Q: What does DFT-r2SCAN give for Ca6Fe2O (Fm-3m) (remark: doubtful: the run may have ended in a false, metastable or unconverged electronic or spin state)?
A: The density is 2.531 g/cm3, the mean nearest-neighbour (NN) spacing is 2.617 angstrom, the cell parameter a is 9.886 angstrom and the average Fe-site bond length (12 nearest neighbors) is 3.497 angstrom.

Q: What does DFT-r2SCAN give for Bi6O12Os (R-3) (under 4 GPa)?
A: The electronic DOS in a window of about ±0.4 eV centered on the Fermi energy is 0.312 states/eV per atom.

Task: estimate the DFT-r2SCAN result for CaInSn (P6_3/mmc) (under 2 GPa).
Answer: cell parameter a 5.110 angstrom, c 6.850 angstrom, density 5.865 g/cm3 and mean nearest-neighbour (NN) spacing 3.104 angstrom

Q: What does DFT-HSE06 give for Al2IrSr2 (C2/m)?
A: The electronic DOS in a window of about ±0.2 eV centered on the Fermi energy is 0.500 states/eV per atom.

Q: What does DFT-HSE06 give for LaO2TeY (I4mm) (ε_biax = -2.4% in the (001) plane)?
A: The CBM effective mass is 2.87 m0.

Q: What does r2SCAN+D3(BJ) give for C3Nb5TaTe6 (Cm) (keeping the TaNb5C3Se6 lattice) (remark: doubtful: a control may not isolate what it is meant to, or may not be quite as described)?
A: The Voigt–Reuss–Hill shear modulus is 78.26 GPa and the Hill Young's modulus E_H is 201.5 GPa.

Q: What does BEEF-vdW give for TiVPtS6 (Cm) (-3% biaxial strain in the (010) plane)?
A: The total magnetic moment per atom is 0.11 Bohr magnetons per atom.

Q: What does DFT-r2SCAN give for O8Ta3Zn2 (C2/m)?
A: The cell volume per atom is 12.1 Å^3/atom.

Experiment gives CH6N4O4 (P21/c) at ambient pressure a volume of 9.09 Å³/atom (296 K, diffraction).
Task: estimate the r2SCAN+D3(BJ) result for CH6N4O4 (P21/c) (at 6 GPa).
Answer: cell volume per atom 7.2 Å^3/atom

Q: What does DFT-HSE06 give for Al3Ir2Pt (P4/mmm) (keeping the Co2PtAl3 lattice)?
A: The electronic DOS in a window of about ±0.2 eV centered on the Fermi energy is 0.141 states/eV per atom.

Task: estimate the rVV10+SOC result for O (P41212).
Answer: highest spin magnetic moment among all atomic sites 0.810 μ_B and largest orbital moment magnitude on any atom 0.001 μ_B

Task: estimate the DFT-PBEsol result for InO7Pt2Y (Imma).
Answer: bulk modulus 211 GPa

Q: What does DFT-r2SCAN give for Cd2GeSe4 (Ama2)?
A: The cell volume per atom is 28.1 Å^3/atom.

Task: estimate the PET-MAD-S 1.6 (machine-learned potential) result for Hg5Se5TeZn (P3) (ε_biax = +1% in the (0001) plane).
Answer: cell volume per atom 29.7 Å^3/atom

Task: estimate the DFT-r2SCAN result for Ca3PSb (Pmmn).
Answer: CBM effective mass 0.45 m0

Q: What does DFT-r2SCAN give for MnWP2 (P63/mmc)?
A: The total magnetic moment per atom is 0.63 Bohr magnetons per atom.

Task: estimate the DFT-HSE06 result for AgAuLa6O12 (C2/m) (ε_biax = -4.5% in the (001) plane).
Answer: first-shell Ag bond distance (max.) 1.964 angstrom and out-of-plane strain ε_⊥ for the (001) orientation 5.876 %

Task: estimate the DFT-PBEsol result for CrV8 (I4/mmm).
Answer: electronic DOS in a window of about ±0.2 eV centered on the Fermi energy 1.580 states/eV per atom, Voigt–Reuss–Hill shear modulus 36.80 GPa, Hill Young's modulus E_H 104.2 GPa, elastic tensor component C11 317.8 GPa, elastic tensor component C12 151.2 GPa and elastic tensor component C13 145.5 GPa

Task: estimate the DFT-r2SCAN result for V2Cu3 (I4/mmm).
Answer: density 7.987 g/cm3, mean nearest-neighbour (NN) spacing 2.521 angstrom, cell parameter a 2.521 angstrom, c 19.14 angstrom and average Cu-site bond length (12 nearest neighbors) 2.576 angstrom

Task: estimate the DFT-HSE06 result for Al2HfMnO6 (R3) (remark: not the ground state).
Answer: calculated electronic band gap 4.91 eV

Q: What does DFT-PBEsol give for Li2CdGeS3Se (Cm)?
A: The cell volume per atom is 21.5 Å^3/atom.

Q: What does DFT-PBEsol give for AgBaCuPb2 (P4/nmm) (remark: without LO-TO splitting)?
A: The highest phonon wavenumber at q = 0 (without LO–TO splitting) is 159 cm^-1.

Task: estimate the r2SCAN+D3(BJ) result for C26H17I2NO4 (P-1) (remark: doubtful: the cell isn't fully relaxed).
Answer: enthalpy of formation -0.16 eV/atom

Q: What does DFT-HSE06 give for NiPt2Ti3 (R3m)?
A: The enthalpy of formation is -0.41 eV/atom.

Q: What does DFT-r2SCAN give for hexagonal tantalum heminitride (P-31m) (-2.4% [1-100] uniaxial strain) (remark: doubtful)?
A: The ΔE vs. the undeformed cell is 8.603 meV atom⁻¹.

Q: What does DFT-PBEsol give for Al4Co2Cu (R-3m)?
A: The bulk modulus is 147 GPa.

Q: What does B3LYP give for CuBC4N4 (P-43m) (-1% biaxial strain in the (110) plane) (remark: doubtful: the step to a band edge, which was taken from another method's bands, may not hold here)?
A: The calculated electronic band gap is 5.15 eV.

Task: estimate the DFT-r2SCAN result for Mn4Nb5Ru (P4/mmm) ((001) plane strained biaxially by +3%, remaining dimensions unchanged).
Answer: average of the two in-plane principal stresses (tension taken as positive) 14.67 GPa

Q: What does rVV10 give for C18H16Cl2N4O2Se2 (P-1) (remark: without LO-TO splitting)?
A: The highest phonon wavenumber at q = 0 (without LO–TO splitting) is 3235 cm^-1.

Measurements on CuS2Y (Pnma) find a volume of 21.06 Å³/atom (diffraction).
Task: estimate the DFT-PBEsol result for CuS2Y (C2/m).
Answer: cell volume per atom 19.7 Å^3/atom

Q: What does DFT-PBEsol give for CdN2Zr (P3m1) (keeping the ZnZrN2 lattice)?
A: The elastic tensor component C44 is -88.20 GPa.

Task: estimate the BLYP result for β′-Cu4Ti (ε_biax = +3% in the (001) plane).
Answer: electronic DOS in a window of about ±0.2 eV centered on the Fermi energy 0.507 states/eV per atom